## monoclinic ordered Sn0.25Si0.75 (C2/m, no. 12)
DFT-r2SCAN results
calculated smallest direct gap: 0.762 eV

## monoclinic titanium platinum nickel silicide TiPtNi2Si4 (Pm, no. 6), under uniaxial strain of +1.5% in the [001] direction, other dimensions fixed
DFT-PBEsol results
mean distance to the nearest neighbour: 2.372 Å
shortest distance from Ni to its first shell of neighbours: 2.321 Å
longest distance from Ni to its first shell of neighbours: 2.462 Å

## TaNbMo2S8 (Pm)
r2SCAN+D3(BJ) results
calculated band gap: 0.00 eV

## BaSi6N8 (Imm2), +1% biaxial strain in the (100) plane
DFT-r2SCAN results
calculated smallest direct gap: 4.105 eV

## monoclinic ordered PbS0.5Se0.5 (P2_1/m, no. 11), uniaxial strain ∥ [001]: +1.2%
DFT-PBE results
longest distance from Pb to its first shell of neighbours: 3.125 Å
mean transverse strain: -0.394 %

## orthorhombic zirconium molybdenum nitride ZrMoN2 (Pmm2, no. 25)
SevenNet-0 (machine-learned potential) results
energy of formation: -0.91 eV/atom

## orthorhombic ruthenium tin sulfide RuSnS4 (Cmmm, no. 65)
DFT-PBE results
density of states within about 0.2 eV of the Fermi level: 0.626 states/eV per atom

## hcp rhenium
DFT-PBE results
lattice constant a: 2.772 Å
lattice constant c: 4.487 Å
density: 20.71 g/cm³
mean distance to the nearest neighbour: 2.756 Å
expt.: a = 2.76, c = 4.458 Å (293 K), density 21.04 g/cm³ (hexagonal close-packed)

## monoclinic HfO2 (P21/c)
MACE-MPA-0 (machine-learned potential) results
volume: 11.8 Å³/atom
expt.: volume 11.53 Å³/atom (diffraction)

## rhombohedral intermetallic SrTiNi2Bi2 (R3m, no. 160), (0001) in-plane biaxial strain of +0.8%
DFT-PBEsol results
volume: 22.1 Å³/atom

## Pb2SbVO6 (Amm2), +2% uniaxial strain along [010]
LAK results
remark: doubtful: the cells may be in different spin or electronic states, so their differences needn't come from the stated change
density of states within about 0.2 eV of the Fermi level: 0.190 states/eV per atom
spin polarisation near the Fermi level: 77.87 %
largest spin moment on one atom: 1.510 μB

## cubic tin(IV) bromide (SnBr4) (P-43m, no. 215)
rev-vdW-DF2 results
volume: 36.5 Å³/atom
expt.: SnBr4 (P21/c): volume 38.96 Å³/atom (diffraction)